Calculated properties

Task: estimate the rVV10 result for HfTi2Se6 (space group R-3).
Answer: cell volume per atom 23.6 Å³/atom

Task: estimate the OFR2 result for W2Ti2S7Se (space group P3m1) (+1.5% biaxial strain in the (0001) plane).
Answer: density of states within about 0.4 eV of the Fermi energy 0.284 states/eV per atom

Q: What does DFT-HSE06 give for Y2NiZn (space group Amm2)?
A: The formation energy from the elements is -0.35 eV per atom.

Q: What does r²SCAN+rVV10 give for Fe6Co3SiGe2 (space group C2/m)?
A: The formation energy from the elements is -0.11 eV per atom.

Task: estimate the DFT-r2SCAN result for K4Pd2S3O3 (space group Cm) (remark: doubtful).
Answer: hole effective mass (harmonic mean over directions) 3.181 m₀

Q: What does DFT (LDA) give for Cs2TlInI4 (space group P2/m)?
A: The shear modulus (VRH average) is 6.50 GPa, the modulus of elasticity (Hill average) is 17.35 GPa, the ν_H is 0.335, the aggregate compressional wave velocity V_P is 2.288 km s⁻¹ and the polycrystalline shear wave velocity is 1.139 km s⁻¹.

Q: What does DFT-HSE06 give for SnSiC (space group Cm) (remark: without LO-TO splitting)?
A: The top zone-centre optical mode is 1015 cm-1.

Q: What does evGW@r²SCAN give for BaMnWO6 (space group P312)?
A: The calculated VBM–CBM gap is 4.59 eV.

Task: estimate the HISS result for La6As2PSb3 (space group C2/m).
Answer: density of states within about 0.4 eV of the Fermi energy 0.072 states/eV per atom and excess enthalpy over a mechanical mixture of R-3m La2AsSb and R-3m La2PSb 1.095 meV/atom

Q: What does rSCAN give for Ru2RhAl3 (space group Cmmm) (remark: doubtful: it includes the strain energy of another functional's geometry)?
A: The formation energy from the elements is -0.89 eV per atom.

Q: What does DFT-PBEsol give for Cs2TeCl4I2 (space group I4/m)?
A: The hole effective mass (harmonic mean over directions) is 2.388 m₀, the shear modulus (VRH average) is 4.97 GPa, the modulus of elasticity (Hill average) is 12.92 GPa, the second-order elastic constant C11 is 18.91 GPa and the second-order elastic constant C12 is 7.11 GPa.

Task: estimate the DFT-HSE06 result for Ga4AlAs5 (space group I-4m2).
Answer: cell volume per atom 22.9 Å³/atom

Task: estimate the DFT-r2SCAN result for Cd5ZnSSe5 (space group R3) (+0.5% biaxial strain in the (0001) plane).
Answer: calculated minimum direct band gap 1.285 eV

Task: estimate the DFT-PBEsol result for ZnAl2SnAs4 (space group I-42m).
Answer: cell volume per atom 23.9 Å³/atom

Q: What does DFT-r2SCAN give for ZrTa2Al4 (space group I4/mmm)?
A: The formation energy from the elements is -0.42 eV per atom.

Q: What does TASK give for MgAg2GeO4 (space group I-4) (remark: doubtful)?
A: The hole effective mass (harmonic mean over directions) is 2.840 m₀.

Q: What does PET-OMat-S (machine-learned potential) give for InGa4AlNAs5 (space group Cm) (remark: without LO-TO splitting)?
A: The top zone-centre optical mode is 507 cm-1.

Q: What does DFT-HSE06 give for TaIr2B4 (space group Immm)?
A: The cell volume per atom is 9.6 Å³/atom.

Task: estimate the DFT-r2SCAN result for MgZn5S2Se4 (space group Cm) (-1.5% uniaxial strain along [001]).
Answer: static dielectric constant κ 8.6

Task: estimate the revTPSS result for BaMnGa2Ge (space group P4/mmm) (+1.2% biaxial strain in the (100) plane).
Answer: density of states within about 0.2 eV of the Fermi energy 0.432 states/eV per atom

Task: estimate the AM05 result for MnTiF6 (space group Fm-3m).
Answer: magnetization M 0.62 μB per atom

Q: What does DFT-r2SCAN give for B5P3Sb2 (space group R3m) (+2% biaxial strain in the (0001) plane)?
A: The cell volume per atom is 14.7 Å³/atom.

As measured, ZnP2 (phase not stated) has a formation enthalpy of -101.7 kJ/mol, or -0.3513 eV/atom (298 K, relative to white phosphorus).
Q: What does BEEF-vdW give for ZnP2 (space group Pna21)?
A: The formation energy from the elements is -0.26 eV per atom.

Task: estimate the DFT-r2SCAN result for W4Ru (space group I4/m).
Answer: cell volume per atom 15.5 Å³/atom

Q: What does DFT-r2SCAN give for chalcopyrite CuBSe2 (space group I-42d) (-1.5% uniaxial strain along [110])?
A: The energy relative to the unstrained structure is 1.785 meV/atom and the uniaxial stress (+ tensile, − compressive) is -2.277 GPa.

Q: What does SCAN+rVV10 give for magnesium metatitanate (space group C2/m) (remark: doubtful)?
A: The conduction-band effective mass is 1.56 m₀.

Task: estimate the DFT-PBEsol result for Zr2WC2 (space group R3m) (on the lattice of Ti2WC2).
Answer: density of states within about 0.2 eV of the Fermi energy 0.506 states/eV per atom, isotropically averaged Drude plasma energy 3.286 eV, Drude ħω_p (ab-plane component) 3.478 eV, c-axis Drude plasma frequency 2.862 eV, (ρλ)_avg over directions 14.55 10⁻¹⁶ Ω m² and in-plane ρλ product 12.97 10⁻¹⁶ Ω m²

In the lab, unstrained CoSn2 (I4/mcm) shows a volume of 18.42 Å³/atom (diffraction).
Task: estimate the DFT (LDA) result for CoSn2 (space group I4/mcm) (+2.4% uniaxial strain along [100]).
Answer: cell volume per atom 17.6 Å³/atom

Task: estimate the AM05 result for BaBi2Al2O7 (space group R32) (+0.75% biaxial strain in the (0001) plane).
Answer: cell volume per atom 18.3 Å³/atom

Q: What does DFT-HSE06 give for Zn2Si (space group Fm-3m) (-2% biaxial strain in the (001) plane)?
A: The calculated VBM–CBM gap is 0.00 eV.

Q: What does revTPSS give for CaYSe2 (space group P4/mmm)?
A: The formation energy from the elements is -2.02 eV per atom.

Q: What does DFT-r2SCAN give for Ti2V2Pt (space group I4/mmm)?
A: The formation energy from the elements is -0.48 eV per atom.